Calculated properties

We ran BLYP on Al2 Se3(110) surface (space group #44) (d$_{slab}$ = 7.3 Å) and found that its computed lowest direct bandgap is 2.604 eV. Measurements on bulk Al2 Se3 (defect wurtzite, P63mc) find a band gap of 3.1 eV (300 K).
We ran HISS on ordered Mg$_{0.5}$Cd$_{0.5}$S(010) surface (space group #26) (d$_{slab}$ = 14.1 Å) and found that its computed lowest direct bandgap is 3.782 eV.
When MgGeO3 (space group P21/m) is calculated with HSE06+D3, the computed lowest direct bandgap is 5.398 eV. When MgGeO3 (Pbca) is measured, the optical gap is 5.68 eV (polycrystal, 295 K, diffuse reflectance).
When Cd2 Hg1 Te3(100) surface (space group #44) (d$_{slab}$ = 9.2 Å) is calculated with HSE06, the computed lowest direct bandgap is 1.829 eV.
When Po1 Sr1(001) surface (space group #225) (d$_{slab}$ = 16.9 Å) is calculated with HISS+SOC, the computed lowest direct bandgap is 1.808 eV.
When K3In2Br5 (space group I4/mmm) is calculated with GGA-PBEsol, the computed lowest direct bandgap is 1.551 eV.
We ran HISS+SOC on C1 Hf2 N4(11$\bar{2}$0) surface (space group #164) (d$_{slab}$ = 7.0 Å) and found that its computed lowest direct bandgap is 3.654 eV.
We ran LDA on a sheet of ZrTiI4 (space group Cm) (1 layer) and found that its computed lowest direct bandgap is 0.391 eV.
We ran MS-PBEl on Br2 Cl4 Rb2 Ti1 (space group #139) and found that its computed lowest direct bandgap is 2.331 eV.
We ran HSE06 on a sheet of Ge4SSe2Te (space group Pm) (1 layer) and found that its computed lowest direct bandgap is 1.802 eV.
When orthorhombic CsMnO$_{4}$(001) surface (space group #62) (d$_{slab}$ = 11.9 Å) is calculated with HISS+SOC, the computed lowest direct bandgap is 4.179 eV.
We ran HSE06 on Ag6 O6 Te1(11$\bar{2}$0) surface (space group #148) (d$_{slab}$ = 10.3 Å) and found that its computed lowest direct bandgap is 1.552 eV.
When Al1 F6 Ir1(10$\bar{1}$0) surface (space group #148) (d$_{slab}$ = 7.1 Å) is calculated with r2SCAN+rVV10, the computed lowest direct bandgap is 0.742 eV.
When Sb2 Se1 Te2 (space group #11) is calculated with r2SCAN+D3(BJ)+SOC (remark: doubtful: the gap is so narrow that the bands may be crossed or inverted), the computed lowest direct bandgap is 0.168 eV. As measured, Sb2 Se1 Te2 (alloy, R-3m) has a band gap of 0.24 eV (300 K, infrared transmission).
We ran HSEsol on Al2 C1 O1(110) surface (space group #122) (d$_{slab}$ = 9.4 Å) and found that its computed lowest direct bandgap is 2.434 eV.
When C2 F6 O6 S2 Zn1 (space group #148) is calculated with rVV10, the computed lowest direct bandgap is 5.765 eV.
When BeZn4Se3Te2 (space group Imm2) is calculated with LDA, the computed lowest direct bandgap is 0.993 eV.
When a film with its surfaces parallel to the (001) planes of Ca1 O2 (ca. 14 Å thick) is calculated with HSE06, the computed lowest direct bandgap is 4.140 eV.
We ran HSE12 on Ba1 Cd2 Cs2 Te4 (space group #12) and found that its computed lowest direct bandgap is 2.541 eV.
When Bi1 In3 S6 (space group #11) is calculated with GGA-PBEsol, the computed lowest direct bandgap is 1.528 eV.
When ordered FrBr$_{0.4}$I$_{0.6}$(110) surface (space group #12) (d$_{slab}$ = 5.1 Å) is calculated with HSE12, the computed lowest direct bandgap is 4.477 eV.
We ran HISS on Ba1 O6 V2(010) surface (space group #12) (d$_{slab}$ = 5.6 Å) and found that its computed lowest direct bandgap is 5.423 eV.
We ran HSE06 on the (100) surface of K4AgCl5 (space group I4) (14.3 Å film) and found that its computed lowest direct bandgap is 4.757 eV.
We ran HISS on a two-dimensional (2D) nanosheet of P1 S3 Zn1 (space group #2) (2 monolayers) and found that its computed lowest direct bandgap is 4.749 eV.